At the DFT (PBEsol) level, Ti₃Au₂C₂ (space group R3̄m) shows a volume per atom of 13.1 Å3/atom.

According to DFT (r2SCAN), NiTi9O15 (space group P-1) has a volume per atom of 10.3 Å3/atom.

According to DFT (r2SCAN), RhPdCu₂ZnAl₃ (space group P4mm) has a volume per atom of 13.2 Å3/atom.

At the HSEsol level, Mg₂CdH₆ (space group P4₂/mnm) shows a volume per atom of 10.5 Å3/atom.

At the hybrid DFT (HSE06) level, CaZn4Al10Te20 (space group I-4) shows a volume per atom of 32.1 Å3/atom.

At the DFT (r2SCAN) level, FeCo₂Ni₂ (space group I4/mmm) shows a volume per atom of 10.9 Å3/atom.

At the DFT (r2SCAN) level, LiZn₆NbMo₁₆O₅₆ (space group P1) shows a volume per atom of 17.7 Å3/atom.

At the hybrid DFT (HSE06) level, H-type lanthanum pyrosilicate shows a volume per atom of 13.5 Å3/atom. In the lab, it shows a volume of 13.17 Å³/atom (diffraction).

According to DFT (r2SCAN), LaScPd (space group Amm2) has a volume per atom of 25.1 Å3/atom.

According to r2SCAN+rVV10, Nb₂BS₂ (space group R3̄m) has a volume per atom of 16.4 Å3/atom.

According to HSEsol, Zn2Al2Se5 (space group P21) has a volume per atom of 23.4 Å3/atom.

At the DFT (r2SCAN) level, LiCa3GdPd11O16 (space group Cm) shows a volume per atom of 11.9 Å3/atom.

At the DFT (r2SCAN) level, TaW2Mo (space group P1) shows a volume per atom of 16.3 Å3/atom.

At the r2SCAN+rVV10 level, Hg₃Al₆Ge₂SiAs₁₂ (space group I222) shows a volume per atom of 23.5 Å3/atom.

At the DFT (r2SCAN) level, V₂Ga₂C (space group P6₃/mmc) shows a volume per atom of 13.1 Å3/atom.

At the hybrid DFT (HSE06) level, NaSrPdAlS₄ (space group I4̄) shows a volume per atom of 21.4 Å3/atom.

According to DFT (r2SCAN), Mn₅Si₃B (space group Cmc2₁) has a volume per atom of 12.0 Å3/atom.

According to DFT (r2SCAN), Co₃Ni₂Pd (space group C2/m) has a volume per atom of 11.4 Å3/atom.

According to r2SCAN+rVV10, Be3SiPS2Br3 (space group I212121) has a volume per atom of 19.6 Å3/atom.

According to DFT (r2SCAN), ordered Mg₀.₅Zn₀.₅S (space group Pna2₁) has a volume per atom of 21.1 Å3/atom.

At the SCAN level, NaCl-type lanthanum monoxide shows a volume per atom of 16.9 Å3/atom.

According to DFT (r2SCAN), Hf₉N₁₀ (space group P2/m) has a volume per atom of 12.1 Å3/atom.

According to DFT (r2SCAN), Ta₃Zn₂N₂ (space group P6₃/mmc) has a volume per atom of 13.0 Å3/atom.

At the hybrid DFT (HSE06) level, Nb2O5 (space group I-4) shows a volume per atom of 13.6 Å3/atom. Experiment gives Nb2O5 (C2/c) a volume of 11.91 Å³/atom (diffraction).